| Compound | Symmetry | System | Functional | Remark | Result | experiment |
|---|---|---|---|---|---|---|
| GaAlO3 | R-3c | - | MACE-MPA-0 (machine-learned potential) | - | cell volume per atom 9.5 Å^3/atom | - |
| TiMoAl6 | C2/m | - | EAM (force field) | doubtful: it relaxed to a cell whose proportions differ from the given one's by over 8%; without LO-TO splitting | top zone-centre optical mode 281 cm⁻¹ | - |
| zinc-blende ZnS | - | - | GW (G0W0@LDA) | - | calculated bandgap 3.35 eV | band gap 3.84 eV (β, zincblende) |
| Pb2InSbO6 | P4/mmm | - | PBEsol | - | me* 0.33 m₀ | - |
| VPtNi | Imm2 | [100] axis strained uniaxially by +1% | LDA | - | density of states N(E) averaged over approximately EF ± 0.2 eV 0.812 states/eV per atom; average Fermi velocity 3.486 10⁵ m/s | - |
| CdHg6Se2Te5 | R3m | - | PW91 | doubtful: it includes the strain energy of another functional's geometry | enthalpy of formation -0.19 eV atom⁻¹ | - |
| In2PAs | P-4m2 | - | r2SCAN | - | cell volume per atom 27.1 Å^3/atom | - |
| CoNi2Si6 | Immm | biaxially strained by +1.5% in the (001) plane, cell otherwise fixed | PBEsol | - | density of states at the Fermi level 0.157 states/eV per atom; average in-plane stress (tensile positive) 5.434 GPa | - |
| Co2NiCu | Pmm2 | -1.2% biaxial strain parallel to (001) | PBEsol | - | longest Ni–X distance (X = first-shell neighbor) 2.474 Å; relative change in the (001) interplanar spacing 1.072 % | - |
| AlB3N4 | C2/m | -0.5% biaxial strain parallel to (001) | rVV10 | - | average in-plane stress (tensile positive) -2.837 GPa | - |
| Hf2Zr3N5 | R-3m | +3% biaxial strain in the (0001) plane | r2SCAN | - | density of states N(E) averaged over approximately EF ± 0.2 eV 0.317 states/eV per atom | - |
| FeRu | Pm-3m | - | RPBE | - | density of states N(E) averaged over approximately EF ± 0.4 eV 0.951 states/eV per atom; largest single-site spin moment (m_max) 2.595 μB | - |
| baddeleyite (zirconia) | - | +1.2% shear deformation between [010] and [001] | PBEsol | doubtful: the differences between the cells may be largely numerical noise or rounding | me* 1.60 m₀ | - |
| Sb2SeS2 | - | nanosheet | PBE | - | E_vac − E_VBM 5.46 eV | - |
| calcium iodide | - | nanosheet | PBEsol | - | mean 2D Young's modulus 17.47 N/m | - |
| W3MoSe7Te | Cm | - | r2SCAN+rVV10 | doubtful: it includes the strain energy of another functional's geometry | enthalpy of formation -0.56 eV atom⁻¹ | - |
| CaBGeP | P4/nmm | - | MACE-MPA-0 (machine-learned potential) | - | Hill shear modulus 20.96 GPa; aggregate Young's modulus Y (VRH) 55.91 GPa; elastic modulus C11 85.87 GPa; elastic modulus C12 72.50 GPa; elastic modulus C13 26.63 GPa; elastic modulus C33 89.72 GPa | - |
| WMo5C6 | Amm2 | - | PBEsol | - | longest Mo–X distance (X = first-shell neighbor) 2.190 Å | - |
| Sr3GaNbO7 | I4mm | - | PBEsol | - | cell volume per atom 13.4 Å^3/atom | - |
| Ga4AsP3 | P-43m | [110] axis strained uniaxially by +1.2% | GFN1-xTB (tight binding) | - | cell volume per atom 23.0 Å^3/atom | - |
| WReO6 | P4/mmm | - | PBEsol | - | length of lattice vector a 3.787 Å; cell parameter along the c axis 7.577 Å; theoretical density 7.122 g/cm^3; average nearest-neighbour interatomic distance 1.886 Å; shortest bond length from W to its first coordination sphere 1.893 Å; longest W–X distance (X = first-shell neighbor) 1.915 Å | - |
| CoNiSi4 | R-3m | - | PW91 | - | density of states N(E) averaged over approximately EF ± 0.2 eV 0.182 states/eV per atom | - |
| diopside (calcium magnesium metasilicate) | C2/c | - | LDA | - | cell volume per atom 10.6 Å^3/atom | volume 10.97 Å³/atom (diffraction) |
| Sn4Ge3 | C2/m | +1.2% biaxial strain parallel to (010) | PBE | doubtful | total energy per atom referenced to zero strain 0.910 meV/atom | - |
| Ge3Si3N8 | P-6 | - | LDA | - | calculated bandgap 3.36 eV | - |
| Al4P3As | Amm2 | [010] axis strained uniaxially by +2.4% | PBEsol | doubtful | static dielectric constant ε0 10.9 | - |
| Pb4Zn2SeTe5 | Pm | [100] axis strained uniaxially by +0.5% | PET-OMat-S (machine-learned potential) | - | cell volume per atom 34.5 Å^3/atom | - |
| MnSn9O20 | C2/m | - | PBE+U | - | length of lattice vector a 14.55 Å; lattice parameter b 6.777 Å; cell parameter along the c axis 7.509 Å; β (conventional cell) 92.50 degrees | - |
| Cs2ClBr | P4/mmm | +1.2% biaxial strain parallel to (001) | PBEsol | without LO-TO splitting | top zone-centre optical mode 119 cm⁻¹ | - |
| MgCd3Cu2O6 | P3m1 | +1.6% biaxial strain parallel to (0001) | PET-OMat-S (machine-learned potential) | - | cell volume per atom 14.2 Å^3/atom | - |
| VCuI2F | C2/m | at 1.5 GPa | SevenNet-l3i5 (machine-learned potential) | - | cell volume per atom 23.1 Å^3/atom | - |
| In2NP | P3m1 | - | PBE | - | theoretical density 5.431 g/cm^3; average nearest-neighbour interatomic distance 2.296 Å; length of lattice vector a 3.878 Å; cell parameter along the c axis 6.447 Å; In-site bond distance averaged over the first neighbor shell 2.285 Å | - |